When a two-dimensional (2D) nanosheet of TeAsCl in P3m1 (thickness 1 layer) is calculated with MS0 (remark: doubtful), the electron affinity (EA) is 3.6 eV.
We ran DFT (PBEsol) on neutral antisite magnesium on the lanthanum sublattice in Ca$_3$Mg$_8$La in R3m (48 atoms per supercell, pure elements as reference) and found that its defect formation enthalpy ΔH$_f$ is 0.5 eV.
When a copper substitutional on magnesium in MgAuAg$_3$ in C2/c (1-in-6 replacement) is calculated with DFT (PBEsol), the substitution energy E$_{sub}$ is 1.3 eV.
We ran DFT-LDA on a neutral H interstitial in NaYO2 in C2/c (32-atom cell, from the pure elements) (remark: doubtful: it includes the strain energy of another functional's geometry) and found that its defect formation enthalpy ΔH$_f$ is 2.2 eV.
We ran vdW-DF3-opt2 on Ti$_2$V$_3$Si$_4$(010) surface in P2$_1$/c (12.8 Å thick layer) (remark: doubtful: it includes the strain energy of another functional's geometry) and found that its surface energy γ is 2.8 J m-2.
When CsCuS(100) surface in Cmcm (7.9 Å thick layer) is calculated with r2SCAN+SOC (remark: doubtful: it includes the strain energy of another functional's geometry), the surface energy γ is 0.3 J m-2.
We ran r2SCAN meta-GGA on MgHf$_3$Pt$_2$ in Pmc2$_1$ and found that its N(E) within ~0.4 eV of E$_F$ is 0.565 states/eV per atom.
When LiCd$_2$GaSe$_3$S in Cm is calculated with HSE06 hybrid DFT, the theoretical E$_{gap}$ is 2.5 eV.
When Cu2VS4 in P-42m is calculated with rVV10, the C33 is 29.17 GPa, the C44 is 3.18 GPa and the polycrystalline Poisson's ratio ν (Hill average) is 0.327.
We ran DFT (PBEsol) on niobium(II) oxide in Pm$\bar{3}$m and found that its theoretical E$_{gap}$ is 0.0 eV. As measured, it has a band gap of 0 eV (a metal, no gap).
When NaAcPo$_2$(10$\bar{1}$0) surface in R$\bar{3}$m (8.3 Å thick layer) is calculated with optPBE-vdW, the electron affinity (EA) is 3.4 eV.
When a bismuth substitutional on silicon in Cu$_2$CdSiSe$_4$ in Pmn2$_1$ (1-in-4 replacement) is calculated with DFT (PBEsol), the substitution energy E$_{sub}$ is 1.5 eV.
When Hf$_2$WGa$_2$ in P4/mbm is calculated with r2SCAN meta-GGA, the formation energy is -0.4 eV per atom.
When the (11-20) surface of AgCl in R3m (10.4 Å film) is calculated with DFT (PBEsol), the ionization potential is 6.4 eV. As measured, AgCl (Fm-3m) has an ionisation energy of 7.55 eV (UPS).
We ran r2SCAN meta-GGA on a hafnium substitutional on zirconium in hexagonal zirconium monophosphide in P6$_3$/mmc (1-in-16 replacement) and found that its substitution energy E$_{sub}$ is 0.2 eV.
When TiTaGe(001) surface in I4/mmm (7.1 Å thick layer) is calculated with HSE06 hybrid DFT, the electron work function is 3.7 eV.
We ran SCAN on a zirconium substitutional on tungsten (site 1 of 3) in Nb$_2$W$_5$C$_2$N$_5$ in P$\bar{6}$m2 (6.67% Zr doping) and found that its N(E) within ~0.4 eV of E$_F$ is 0.287 states/eV per atom.
We ran r2SCAN meta-GGA on CsScGeBr$_6$(11$\bar{2}$0) surface in P312 (14.0 Å thick layer) and found that its mean NN distance is 2.702 Å, its vertical distance between the film's topmost and bottommost nuclei is 13.01 Å and its closest atom–atom distance is 2.430 Å.
When Pd$_9$AgBi$_2$ in P4/mmm is calculated with MS-B86bl, the N(E) within ~0.4 eV of E$_F$ is 0.659 states/eV per atom.
We ran r2SCAN meta-GGA on a calcium substitutional on chromium in A15 Cr$_3$Rh (1-in-24 replacement) (remark: doubtful: the cells may differ in a second way, such as a distortion that only some of them made, so their differences needn't come from the stated change) and found that its substitution energy E$_{sub}$ is -3.6 eV.
When Au$_2$GeSb(11$\bar{2}$0) surface in R$\bar{3}$m (5.9 Å thick layer) is calculated with DFT (PBEsol), the N(E) within ~0.2 eV of E$_F$ is 0.544 states/eV per atom.
When CrWN2 in Pmm2 (under -1.6% of biaxial strain in the (001) plane ({10-10} on the underlying hexagonal axes)) is calculated with vdW-DF-C09, the N(E) within ~0.4 eV of E$_F$ is 0.603 states/eV per atom.
When a chlorine substitutional on oxygen (next to 2 Ir and 1 Ru) in RuIrO$_4$ in Cmmm (1-in-16 replacement) is calculated with r2SCAN+D3(BJ)-ATM, the N(E) within ~0.4 eV of E$_F$ is 0.486 states/eV per atom.
We ran HISS on the (100) surface of VAu in P21/m (5.5 Å film) and found that its theoretical E$_{gap}$ is 0.0 eV.
When CdInPS(11$\bar{2}$0) surface in R3m (6.2 Å thick layer) is calculated with r2SCAN meta-GGA, the electron affinity (EA) is 4.0 eV.
We ran PET-OMat-S (machine-learned potential) on a neutral vacancy on the germanium sublattice (site 11 of 11) in ordered Sn$_{0.3125}$Ge$_{0.6875}$ in P1 (48-atom simulation cell, Ge-rich chemical potentials) and found that its defect formation enthalpy ΔH$_f$ is 0.8 eV.
We ran optPBE-vdW on ordered HgSe$_{0.6}$Te$_{0.4}$(010) surface in Imm2 (11.1 Å thick layer) and found that its electron affinity (EA) is 5.0 eV.
We ran MACE-MPA-0 (machine-learned potential) on RuNi$_2$Cu in P4/mmm and found that its C44 is 119.8 GPa, its polycrystalline Poisson's ratio ν (Hill average) is 0.297, its v$_L$ (polycrystal) is 5.604 km/s, its transverse elastic wave velocity in the polycrystal is 3.010 km/s and its Θ$_D$ (elastic) is 436.6 K.
When HfAu$_5$(010) surface in C2/m (7.9 Å thick layer) is calculated with HSE06 hybrid DFT, the theoretical E$_{gap}$ is 0.0 eV.
We ran DFT-LDA on a neutral Cu interstitial in CaCu2Ge in P63/mmc (32-atom cell) and found that its N(E) within ~0.4 eV of E$_F$ is 0.329 states/eV per atom.
We ran r2SCAN+D3(BJ) on AcCuTeO$_6$(11$\bar{2}$0) surface in P312 (10.4 Å thick layer) (remark: doubtful: it includes the strain energy of another functional's geometry) and found that its surface energy γ is 1.4 J m-2.
When a cesium atom occupying a rubidium lattice site in RbMo3S3 in P63/m (1/4 substitution) is calculated with DFT (PBEsol), the substitution energy E$_{sub}$ is -0.1 eV.